Computed values

| formula | space group | method | remark | heat of formation [eV per atom] | lab value |
|---|---|---|---|---|---|
| PbSb2Te4 | I-4m2 | MACE-MPA-0 (machine-learned potential) | - | -0.13 | - |
| CoPt2Cu | Pmmm | SCAN | doubtful: it includes the strain energy of another functional's geometry | -0.22 | - |
| TlCsBrF2 | Imm2 | PET-MAD-S 1.6 (machine-learned potential) | - | -2.09 | - |
| Cd8S4Se3Te | P3m1 | PBEsol | doubtful: it includes the strain energy of another functional's geometry | -0.55 | - |
| K5AgTe3 | P-62m | r²SCAN+rVV10 | - | -0.92 | - |
| bixbyite indium oxide | - | PBE+D3 | doubtful: it includes the strain energy of another functional's geometry | -1.63 | formation enthalpy = -925.8 kJ/mol (298 K, Kubaschewski thermochemical tables) |
| TaAg | Cmmm | vdW-DF2 | - | 0.39 | - |
| Li2Ca4AgCd | R-3m | PBE+D3 | - | -0.24 | - |
| Mg5S3Te2 | I-4m2 | PET-OMat-S (machine-learned potential) | - | -1.17 | - |
| SnAgSc2N4 | P-6m2 | PBEsol | - | -0.63 | - |
| MoAl | Cmme | PET-OMat-S (machine-learned potential) | - | -0.01 | - |
| CdIn4As4S | R3m | PBE+D3(BJ) | doubtful: it includes the strain energy of another functional's geometry | -0.24 | - |
| InBiTe | P3m1 | PBE+D3 | doubtful: it includes the strain energy of another functional's geometry | -0.11 | - |
| tin sesquioxide | Cmcm | rev-vdW-DF2 | - | -1.57 | - |
| gallium niobate | I-4m2 | PBE | - | -2.19 | - |
| calcium magnesium oxide | Fd-3m | revPBE+D3(BJ) | doubtful: it includes the strain energy of another functional's geometry | -2.78 | - |